Computed values

We ran PBE on rock-salt zirconium(IV) carbide in #225 and found that its average DOS within approximately ±0.2 eV of the Fermi level is 0.154 states/eV per atom, its mean Fermi speed is 5.617 10⁵ m/s, its Drude ħω_p (rms average over x, y and z) is 3.156 eV and its direction-averaged ρλ is 31.59 10⁻¹⁶ Ω m².

We ran PBE on Ir3Mo in #187 and found that its V/N is 14.7 A^3/atom. Experimentally, Ir3Mo (P63/mmc) has a volume of 14.29 Å³/atom (diffraction).